Simulation summary

Formula  Space group  System  Theory  Remark  Result  measured
rhombohedral FrCrTe2  R-3m  using the FrCrSe2 cell parameters  GGA-PBEsol  -  elastic constant C13 72.09 GPa; elastic constant C33 135.0 GPa; elastic constant C44 56.15 GPa; largest spin moment on one atom 2.899 μB; Poisson's ratio (Hill average) 0.339; longitudinal speed of sound in a polycrystal 3.802 km/s  -
SrGeP2O8  C2/m  -1.2% biaxial strain in the (001) plane  GGA-PBEsol  -  median energy of the optical transitions 11.64 eV; energy relative to the unstrained cell 2.903 meV/atom; mean in-plane stress, positive in tension -2.818 GPa  -
tetragonal ZrIrAs  P4/nmm  -  r²SCAN  -  volume 20.1 Å³ per atom  -
monoclinic NaBiHf2O6  C2/m  -  MACE-MPA-0 (machine-learned potential)  -  shear modulus (Hill average) 32.18 GPa; Young's modulus (Hill average) 82.93 GPa; Poisson's ratio (Hill average) 0.288; longitudinal speed of sound in a polycrystal 4.093 km/s; transverse speed of sound in a polycrystal 2.232 km/s; elastic Debye temperature 284.9 K  -
trigonal Ga6P2AsSb3  P3m1  -  DFT-LDA  -  formation energy -0.18 eV per atom  -
monoclinic ordered Zr0.25Ti0.75Se3  Cm  uniaxial [100] strain of -0.5%  rev-vdW-DF2  -  density of states within about 0.4 eV of the Fermi level 0.240 states/eV per atom; energy relative to the unstrained cell 0.207 meV/atom; uniaxial stress, positive in tension -0.548 GPa  -
cubic Co  Pm-3n  -  GGA-PBEsol  -  density of states within about 0.2 eV of the Fermi level 1.186 states/eV per atom; spin polarisation near the Fermi level -76.12 %; largest spin moment on one atom 1.683 μB  Co (phase not stated): ordered moment = 1.71 μB (for Co, spin moment, 3d plus 4s, neutron diffraction)
rhombohedral CoPtAl6  R3m  -  EAM (force field)  doubtful: it relaxed to a cell whose proportions differ from the given one's by over 8%  shear modulus (Hill average) 33.41 GPa; Young's modulus (Hill average) 87.49 GPa; elastic constant C11 173.3 GPa; elastic constant C12 82.94 GPa; elastic constant C13 54.27 GPa; elastic constant C33 66.12 GPa  -
tetragonal WS3  P-421m  -  GGA-PBEsol  -  density 4.659 g/cm³; mean distance to the nearest neighbour 2.236 Å; lattice constant a 9.206 Å; lattice constant c 4.710 Å; mean distance from the S site to its first shell of neighbours 2.299 Å  -
tetragonal WNi4Ag3  I4/mmm  -  PET-OMat-S (machine-learned potential)  -  formation energy 0.25 eV per atom  -
rhombohedral CdIn4P4Se  R3m  -  GGA-PBEsol  -  hole mass (harmonic mean over directions) 0.117 m_e  -
triclinic CuV2O6  P-1  uniaxial [001] strain of +1%  r²SCAN  -  largest spin moment on one atom 0.664 μB; energy relative to the unstrained cell 0.273 meV/atom; uniaxial stress, positive in tension 0.656 GPa  unstrained CuV2O6 (triclinic, P-1): ordered moment = 0.72 μB (for Cu, 0 K, powder neutron diffraction with NMR extrapolation)
UPdAs2  P4/nmm  -  BLYP  -  magnetic moment 0.00 μB per atom  -
orthorhombic V4CdO10  Amm2  uniaxial [001] strain of +1.5%  HSE12  -  magnetic moment 0.13 μB per atom  -
C4H4Cl2  P-1  -  PET-OMAD-S+D3(BJ) (machine-learned potential)  -  volume 12.6 Å³ per atom  -
monoclinic PbZrSi2O7  C2  using the CaZrSi2O7 cell parameters  vdW-DF  doubtful  hole mass (harmonic mean over directions) 1.814 m_e  -